DFT results

With r²SCAN, we obtain for a (001) slab of BaMgGe (P4/nmm) an electron work function of 1.60 eV.

Calculations on As3Te2 (R-3m) with r²SCAN yield a transport spin polarization (negative if minority spins dominate) of 0.00 %, an ωp,min over all directions of 4.49 eV, an intraband plasma frequency maximised over crystal directions of 5.61 eV, a ρλ of 14.4 10⁻¹⁶ Ω m², a resistivity × electron MFP, best axis of 12.8 10⁻¹⁶ Ω m² and a ρλ figure of merit along the least favorable axis of 19.3 10⁻¹⁶ Ω m².

Calculations on CuTiO3 (copper titanate) (Cc) with r²SCAN+U yield an enthalpy of formation of -2.23 eV atom⁻¹.

With PBE0, of the electrons alone, at long wavelengths, we obtain for HfO2 (hafnium oxide) (I4/m) a n_max − n_min of 0.174 and a refractive index of 1.811. Measurements on HfO2 (phase not stated) find a refractive index of 1.95 (infrared).

Calculations on Li2CuGaF6 (Pnnm) with r²SCAN+D4 yield an average volume per atom of 10.6 A^3/atom.

Calculations on CdI2-type germanium disulfide (carriers: electrons) with full matrix elements in PBEsol, on HSE06's bands yield an electron mobility μe (full matrix elements) of 81 cm² V⁻¹ s⁻¹.

Calculations on Ca2CuZn2P3 (P6_3/mmc) with r²SCAN yield an enthalpy of formation of -0.91 eV atom⁻¹.

Calculations on Rb3As4OCl6F7 (P1) with HSE06 yield a calculated min. direct gap of 5.05 eV, a bandgap calculated with spin–orbit coupling (SOC) of 5.03 eV, a D_calc of 2.62 g/cm3 and an energy above the lowest-energy combination of other phases of 19 meV atom⁻¹.

With r²SCAN, we obtain for Ta2In2CS2 (R-3m) a root-mean-square Fermi speed ⟨v_F²⟩^(1/2) of 8.93 10⁵ m/s, a plasma energy along the a direction of 6.93 eV, a plasma frequency for light polarized along b of 6.93 eV, a plasma frequency ωp along c of 2.53 eV and a mean in-plane plasma energy ħω_p from r²SCAN of 6.93 eV.

With Eliashberg theory (on r²SCAN's linear response, with PBEsol's spin-orbit correction), we obtain for WB2 (R-3m) (spin-orbit: if heavy) a r2SCAN superconducting coherence length in the clean limit, including any spin-orbit correction of 267 nm, a r2SCAN pairing gap variation over the Fermi surface, with spin-orbit correction if any of 57 % and a product λ⟨ω²⟩ of EPC constant and mean square phonon frequency in r2SCAN, with any SOC correction of 1091 meV².

With GGA-PBEsol, we obtain for the (110) surface of TiTaRu2 (Fm-3m) a surface formation energy of 2.38 J m-2.

With r²SCAN+rVV10, we obtain for ScAlCO (P-3m1) a modulus of rigidity (G) of 76 GPa and a Young's modulus E of 199 GPa.

Calculations on TaO2Br (tantalum dioxybromide) (P6/mmm) with r²SCAN yield a K0 of 31 GPa.

With HSE06, we obtain for WO3 (P6cc) a magnetic moment of 0.00 μB/atom.

With r²SCAN+rVV10, we obtain for CsScP2Se6 (P312) a D_calc of 3.59 g/cm3 and an E_coh of 3.70 eV atom⁻¹.

With r²SCAN+rVV10, we obtain for InGeS3 (P-31m) an average volume per atom of 22.5 A^3/atom.

With r²SCAN, we obtain for Sc17Ti18N36 (I-4m2) a K0 of 246 GPa.

With r²SCAN+DMFT at 600 K with no U on the anions and a fixed double counting, paramagnetic, from the conductivity under 0.5 eV, we obtain for Fe5AlS8 (F-43m) (double counting: fixed, bands: r2scan, kelvin: 600, wavelength: 5000) a DMFT plasma frequency from the optical conductivity below 0.5 eV of 1.94 eV.

Calculations on the (110) surface of Zn2AsI (Pna21) with r²SCAN+rVV10 yield an IP of 5.57 eV.

With full matrix elements in PBEsol, on HSE06's bands, we obtain for ZnBe3Se4 (P-43m) (carriers: holes) a μh from full matrix elements of 120 cm² V⁻¹ s⁻¹.

With r²SCAN, we obtain for Sc5Ta2B12 (Immm) a K0 of 220 GPa.

Calculations on RhIrSe3 (Pca2_1) with HSE06 yield a calculated min. direct gap of 0.40 eV.

With r²SCAN, we obtain for Cs4Hg3Cd3Te6S2 (C2) (no spin) an enthalpy of formation of -0.79 eV atom⁻¹.

With r²SCAN, we obtain for CaAlO(BO3) (C2/c) an average volume per atom of 12.9 A^3/atom. Experiment gives CaAlO(BO3) (Ccc2) a volume of 12.89 Å³/atom (diffraction).

With HSE06, we obtain for Rb2Si2O5 (R-3) a calculated min. direct gap of 5.97 eV and a bandgap calculated with spin–orbit coupling (SOC) of 5.89 eV.

With r²SCAN, we obtain for the (0001) surface of MgTa3N4 (P63/mmc) a surface formation energy of 2.73 J m-2.

Calculations on PrCu2Ga3 (P6/mmm) with phonons alone in r²SCAN, at 300 K yield an electron MFP at room temperature from r²SCAN of 9.6 nm.

With r²SCAN, we obtain for Sr4Bi2O (I4/mmm) a D_calc of 5.88 g/cm3, an energy above the lowest-energy combination of other phases of -65 meV atom⁻¹ and an E_coh of 3.80 eV atom⁻¹.

With r²SCAN, we obtain for TaW (P4/nmm) an enthalpy of formation of -0.08 eV atom⁻¹.

With r²SCAN, we obtain for the (011) surface of HfWRe2N6 (Cmcm) a surface formation energy of 2.65 J m-2.

Calculations on LiAlGe3 (Pnma) with HSE06+D3 yield an enthalpy of formation of -0.10 eV atom⁻¹.

Calculations on the (001) surface of Ta2WRe (Cmmm) with r²SCAN yield a surface formation energy of 3.29 J m-2.